First-principles data

DFT-HSE06 run on C₄MnNS₅ in C2/c, No. 15, at 2 GPa finished: mean electron mass = 1.98 electron masses
SCAN run on CdZn5Se2Te4 in P3m1, on the lattice of MgZn5Se2Te4 finished: mean electron mass = 0.11 electron masses
DFT-PBEsol run on CsRbLi2Br4 in Imm2, +2.4% shear strain between [100] and [010] finished: mean electron mass = 0.37 electron masses
DFT-HSE06 run on Zn₃Mg₂SeSTe₃ in C222₁, No. 20 finished: mean electron mass = 0.17 electron masses
DFT (LDA) run on Hf₂LiN₃ in P-3m1, No. 164 finished: mean electron mass = 0.58 electron masses
HSE06+D3(BJ) run on C₅H₁₁NO₂ in P2₁/c, No. 14 finished: mean electron mass = 0.98 electron masses
r²SCAN+D3(BJ)-ATM run on C₁₂H₈AgN₅O₃ in C2, No. 5, at 4 GPa finished: mean electron mass = 1.80 electron masses
DFT-r2SCAN run on HgAg₂SiSeTe₃ in P1, No. 1 finished: mean electron mass = 0.21 electron masses
r²SCAN+D3(BJ) run on SnCdBeO₄ in I-4, No. 82 finished: mean electron mass = 0.28 electron masses
DFT-r2SCAN run on Be₂Cd₃STe₄ in Cm, No. 8, [010]–[100] shear strain: +1.5% finished: mean electron mass = 0.17 electron masses
vdW-DF2 run on Bi₂O₂Se in I4/mmm, No. 139, [001]–[100] shear strain: +0.75% (remark: doubtful: the gap is so narrow that the bands may be inverted) finished: mean electron mass = 0.16 electron masses [measured: unstrained Bi2O2Se (body-centred tetragonal, I4/mmm): electron mass = 0.14 m_e (single crystal, in the basal plane, 10 K, ARPES)]
DFT-PBEsol run on In₂Sc₂Al₃N₇ in I4/mmm, No. 139, biaxially strained by +1.5% in the (001) plane, cell otherwise fixed finished: mean electron mass = 0.31 electron masses
MS2 run on In₂CaGeCl₆ in R3, No. 146 finished: mean electron mass = 0.90 electron masses
DFT-r2SCAN run on PbPdF₆ in R-3m, No. 166 finished: mean electron mass = 0.71 electron masses
DFT-r2SCAN run on Sn2Nb2O7 in C2/m (remark: doubtful) finished: mean electron mass = 1.24 electron masses
DFT (LDA) run on Ag₂GeS₃ in Cc, No. 9 finished: mean electron mass = 0.09 electron masses
SCAN run on Ti₂LaNaO₆ in P4/mmm, No. 123, at the lattice parameters of NaLaSn₂O₆ (remark: doubtful) finished: mean electron mass = 0.75 electron masses
LMBJ run on SnBi₂CaO₆ in R3, No. 146 finished: mean electron mass = 0.95 electron masses
TASK run on C₂H₁₂N₁₂O₄ in C2/c, No. 15 finished: mean electron mass = 7.25 electron masses
DFT (LDA) run on wurtzite MgTe, [1-100]–[11-20] shear strain: +3.6% finished: mean electron mass = 0.15 electron masses
OFR2 run on CH4N2O in Pnma finished: mean electron mass = 0.96 electron masses
DFT-PBEsol run on NaRbCsAs in P6₃mc, No. 186 (remark: doubtful: the gap is so narrow that the bands may be inverted) finished: mean electron mass = 0.11 electron masses
DFT-r2SCAN run on Ba3SrGe2O6 in P-3m1 finished: mean electron mass = 0.77 electron masses
DFT-r2SCAN run on LaNaK₂F₆ in I4/m, No. 87, (001)-plane biaxial strain: +0.75% finished: mean electron mass = 0.57 electron masses